Calculations on rock-salt NbC (space group Fm-3m) with GGA-PBE (remark: doubtful: it includes the strain energy of another functional's geometry) yield a formation enthalpy of -0.58 eV atom⁻¹. Experiment gives it a formation enthalpy of -140.7 kJ/mol, or -0.7291 eV/atom (298 K).
With EAM (force field), we obtain for hexagonal close-packed Re (-2.4% biaxial strain parallel to (0001)) a cell volume per atom of 14.2 Å3/atom. In experiments on unstrained Re (P63/mmc), the volume is 14.71 Å³/atom (diffraction).
With HSE, we obtain for zinc-blende GaAs (space group F-43m) (-1% biaxial strain in the (001) plane) a calculated band gap Eg of 1.46 eV. Experiment gives unstrained GaAs (zincblende, F-43m) a band gap of 1.4 eV.
Calculations on AuCu3-type YIn3 (space group Pm-3m) (-0.5% biaxial strain parallel to (001)) with PET-OMat-S (machine-learned potential) yield a cell volume per atom of 25.2 Å3/atom. As measured, unstrained YIn3 (Pm-3m) has a volume of 24.33 Å³/atom (diffraction).
Calculations on ordered Nb0.25Ta0.75 (space group P4/mmm) (constrained to the NbMo3 lattice) with GGA-PBEsol yield a N(E) within ~0.2 eV of EF of 1.241 states/eV per atom, a Fermi-surface average of vF of 5.764 10⁵ m/s, a Drude plasma energy ħω_p averaged over directions of 9.731 eV, a Drude plasma frequency for light polarized in the basal plane of 9.706 eV, an unscreened plasma frequency along c of 9.781 eV and a (ρλ)_avg over directions of 3.867 10⁻¹⁶ Ω m².
With GGA-PBEsol, we obtain for B2 ScRu (space group Pm-3m) a cell volume per atom of 15.9 Å3/atom. In the lab, ScRu (Pm-3m) shows a volume of 16.43 Å³/atom (diffraction).
Calculations on TiNbMoRh (space group F-43m) with SevenNet-0 (machine-learned potential) yield a cell volume per atom of 15.9 Å3/atom.
Calculations on CdIrSi3 (space group I4mm) with PET-MAD-S 1.6 (machine-learned potential) yield a bulk modulus B of 124 GPa.
Calculations on ordered Ta0.5Nb0.5Ag (space group P4/mmm) with r²SCAN (remark: without LO-TO splitting) yield a highest-frequency Γ mode without LO–TO splitting of 194 1/cm.
With EAM (force field), we obtain for CuWAl6 (space group P4/mmm) a GH of 33.58 GPa, an isotropic Young's modulus in the Voigt–Reuss–Hill (VRH) scheme of 88.99 GPa, an elastic constant C11 of 122.0 GPa, an elastic constant C12 of 76.13 GPa, an elastic constant C13 of 67.97 GPa and an elastic constant C33 of 101.5 GPa.
Calculations on rock-salt ZrN (-1% biaxial strain parallel to (001)) with r²SCAN yield a ρ0λ within the basal plane of 6.530 10⁻¹⁶ Ω m², a (ρλ)_c of 6.704 10⁻¹⁶ Ω m², a total energy per atom referenced to zero strain of 4.788 meV per atom and an average of the two in-plane principal stresses (tension taken as positive) of -6.601 GPa.
Calculations on Al2PAs (space group P3m1) (+2.4% biaxial strain in the (11-20) plane) with PET-OMat-S+D3(BJ) (machine-learned potential) yield a total energy per atom referenced to zero strain of 12.35 meV per atom and an average of the two in-plane principal stresses (tension taken as positive) of 3.803 GPa.
With WC, we obtain for hcp Cd a cell volume per atom of 20.7 Å3/atom. When it is measured, the volume is 21.59 Å³/atom (diffraction).
With PET-MAD-S 1.6 (machine-learned potential), we obtain for W4Al2CN (space group P-3m1) a formation enthalpy of -0.04 eV atom⁻¹.
With WC, we obtain for ordered Ga0.5Al0.5P (space group P-4m2) (-2% biaxial strain parallel to (001)) a cell volume per atom of 20.2 Å3/atom.
Calculations on CdTe (space group P63/mmc) with GGA-PBEsol yield a calculated band gap Eg of 0.00 eV. When CdTe (zinc blende, F-43m) is measured, the band gap is 1.5 eV.
Calculations on KTaO3 (space group Pm-3m) (-2.4% biaxial strain in the (001) plane) with PET-OMAD-S (machine-learned potential) yield a total energy per atom referenced to zero strain of 23.66 meV per atom and an average of the two in-plane principal stresses (tension taken as positive) of -13.26 GPa.
Calculations on PdS (space group P42/mmc) with PET-MAD-S 1.6 (machine-learned potential) yield a formation enthalpy of -0.50 eV atom⁻¹. When PdS (P42/m) is measured, the formation enthalpy is -75 kJ/mol.
With GGA-PBE, we obtain for AlCu (space group P-6m2) a ρ0λ within the basal plane of 12.40 10⁻¹⁶ Ω m² and a (ρλ)_c of 11.96 10⁻¹⁶ Ω m².
Calculations on CaCN2 (space group R-3m) with GGA-PBEsol yield a formation enthalpy of -0.95 eV atom⁻¹. Experimentally, it has a formation enthalpy of -84 kcal/mol (298 K).
With GGA-PBEsol, we obtain for γ-MoC (space group P-6m2) (+1.5% uniaxial strain along [11-20]) a lattice parameter c of 2.800 Å, a mass density of 8.753 g/cm^3, a mean nearest-neighbour (NN) spacing of 2.178 Å, a shortest C–X distance (X in the first shell) of 2.178 Å, a longest C–X distance (X = first-shell neighbor) of 2.189 Å and an avg. transverse strain εT of -0.336 %. When unstrained MoC (WC type, P-6m2) is measured, a = 2.898, c = 2.809 Å (298 K) and the density is 8.774 g/cm³ (298 K, theoretical, from lattice constants).
With HSE, we obtain for rock-salt LiI a calculated band gap Eg of 5.07 eV. As measured, it has a band gap of 6.4 eV.
With GGA-PBEsol, we obtain for Ga2AlP2N (space group I-4m2) a bulk modulus B of 105 GPa.
With GGA-PBEsol, we obtain for hexagonal La2O2S (space group P-3m1) (+3% biaxial strain parallel to (0001)) a hole effective mass (harmonic mean over directions) of 2.002 m₀, a total energy per atom referenced to zero strain of 18.29 meV per atom and an average of the two in-plane principal stresses (tension taken as positive) of 4.898 GPa.